GGA-PBE gives NaLiClBr [R3m] (at 1.5 GPa) a total (electronic + ionic) dielectric constant of 9.3.
GGA-PBEsol predicts that KAuS [Cmcm] has a total (electronic + ionic) dielectric constant of 10.4.
GGA-PBE gives Mg4ZrN4 [P-43m] a total (electronic + ionic) dielectric constant of 12.2.
When ScN (Fm-3m) is measured, the static permittivity is 29.5 (film, spectroscopic ellipsometry). r²SCAN predicts that scandium mononitride (ScN) [F-43m] (in the GaN lattice) has a total (electronic + ionic) dielectric constant of 10.8.
GGA-PBEsol predicts that MgZnO2 [R-3m] has a total (electronic + ionic) dielectric constant of 16.3.
GGA-PBE gives CsO3Cl [R3m] (biaxial ε∥ = +1.5%, (11-20) plane) a total (electronic + ionic) dielectric constant of 6.8.
GGA-PBEsol predicts that SnGeO4 [P2/c] has a total (electronic + ionic) dielectric constant of 14.1.
GGA-PBE gives HgMgS2 [P3m1] (+2% uniaxial strain along [0001], other dimensions held) (remark: doubtful) a total (electronic + ionic) dielectric constant of 13.2.
r²SCAN gives LiCa3MgB3N6 [R-3m] (biaxial ε∥ = +3.6%, (0001) plane) a total (electronic + ionic) dielectric constant of 23.9.
r²SCAN gives AlInN2 [Cm] (biaxial ε∥ = -0.75%, (001) plane) a total (electronic + ionic) dielectric constant of 10.1.
GGA-PBE gives CdZn3S4 [P3m1] (+2.4% strain along [0001], no Poisson relaxation) a total (electronic + ionic) dielectric constant of 10.0.
Experiment gives unstrained MgSiN2 (Pna21) a static permittivity of 10 (powder). GGA-PBEsol gives orthorhombic magnesium silicon nitride (biaxial ε∥ = +1.2%, (010) plane) a total (electronic + ionic) dielectric constant of 8.9.
GGA-PBEsol predicts that GaAlPAs [P3m1] (biaxial ε∥ = +1%, (0001) plane) (remark: doubtful) has a total (electronic + ionic) dielectric constant of 12.8.
r²SCAN gives ScAlN2 [Pna21] (biaxial ε∥ = -2.25%, (100) plane) a total (electronic + ionic) dielectric constant of 12.2.
As measured, ZrO2 (P42/nmc) has a static permittivity of 26 (tetragonal, ceramic, 298 K, at 100 kHz). GGA-PBEsol gives ZrO2 [P42/nmc] a total (electronic + ionic) dielectric constant of 50.0.
GGA-PBEsol predicts that MgCd2ZnSe4 [P3m1] (remark: doubtful) has a total (electronic + ionic) dielectric constant of 9.8.
When unstrained AlP (F-43m) is measured, the static permittivity is 9.8 (compilation). DFT-LDA gives aluminium phosphide (AlP) [P63mc] (in the AlAs lattice) a total (electronic + ionic) dielectric constant of 11.4.
Experimentally, GeO2 (P42/mnm) at ambient pressure has a static permittivity of 14.5 (single crystal, in the basal plane, infrared reflectance). DFT-LDA gives rutile germania [P42/mnm] (at 12 gigapascals) a total (electronic + ionic) dielectric constant of 11.8.
GGA-PBEsol gives Al2PAs [P3m1] a total (electronic + ionic) dielectric constant of 11.1.
Experimentally, unstrained BeO (P63mc) has a static permittivity of 6.6. GGA-PBE gives zincblende beryllia (biaxial ε∥ = +0.8%, (111) plane) a total (electronic + ionic) dielectric constant of 7.4.
GGA-PBE gives ScInN2 [R-3m] (uniaxial strain ε = +1.5% along [0001]) a total (electronic + ionic) dielectric constant of 53.2.
Measurements on Ti0.5Si0.5O2 (alloy) find a static permittivity of 23 (sol-gel film calcined at 600 C, 0.5 kHz to 13 MHz, approximate). GGA-PBEsol predicts that titanium orthosilicate (TiSiO4) [Cmmm] (remark: doubtful) has a total (electronic + ionic) dielectric constant of 102.5.
Experimentally, unstrained RbCl (Fm-3m) has a static permittivity of 5 (at 2 MHz). GGA-PBEsol gives rubidium chloride (RbCl) [Fm-3m] (in the KCl lattice) a total (electronic + ionic) dielectric constant of 4.4.
In experiments on LiTaO3 (R3c), the static permittivity is 43 (298 K). GGA-PBEsol predicts that lithium tantalate (LiTaO3) [Cmcm] has a total (electronic + ionic) dielectric constant of 8.4.